{"compound": "cubic aluminum nitride", "space_group": "F-43m", "method": "AM05", "volume [Å³/atom]": 10.5, "measured": "AlN (P63mc): volume = 10.43 Å³/atom (diffraction)"}